Calculated properties

r2SCAN meta-GGA predicts that GdAg₈Hg₁₅CdGa₇S₃₂ in #1 has an average volume per atom of 24.1 Å^3/atom. r2SCANh predicts that Lu₃GeNb₃WO₁₆ in #1 has an average volume per atom of 11.9 Å^3/atom. HSE06 hybrid DFT predicts that ZnRh₄O₈ in #44 has an average volume per atom of 11.8 Å^3/atom. r2SCAN meta-GGA gives Ta₂FeAl₃ in #194 an average volume per atom of 14.8 Å^3/atom. r2SCAN+rVV10 predicts that Zn₆As₃Br₂Cl in #24 has an average volume per atom of 23.9 Å^3/atom. r2SCAN+rVV10 gives Rb₂MgSiTe₂Se₂ in #18 an average volume per atom of 31.2 Å^3/atom. r2SCAN meta-GGA predicts that cubic KNbO₃ has an average volume per atom of 12.8 Å^3/atom. When KNbO3 (P4mm) is measured, the volume is 12.98 Å³/atom (diffraction). r2SCAN meta-GGA gives La₂OTe₂ in #62 an average volume per atom of 30.1 Å^3/atom. r2SCAN+rVV10 predicts that Cs₂Ti₉Pb₅Bi₆ in #166 has an average volume per atom of 27.0 Å^3/atom. r2SCAN meta-GGA gives Cr₅Si in #65 an average volume per atom of 12.3 Å^3/atom. r2SCAN meta-GGA gives BaZr4N6 in P21/m an average volume per atom of 15.6 Å^3/atom. r2SCAN meta-GGA gives AlPaS₄ in #141 an average volume per atom of 23.8 Å^3/atom. r2SCAN+U predicts that Cd₂V₂O₇ in #227 has an average volume per atom of 11.1 Å^3/atom. In experiments on Cd2V2O7 (P-1), the volume is 12.79 Å³/atom (296 K, diffraction). r2SCAN meta-GGA gives NaBa₄Lu₃H₆O₆ in #65 an average volume per atom of 15.9 Å^3/atom. r2SCAN+rVV10 gives LaI2Br in Cmcm an average volume per atom of 46.4 Å^3/atom. HSEsol gives La₃BiO₆ in #206 an average volume per atom of 17.6 Å^3/atom.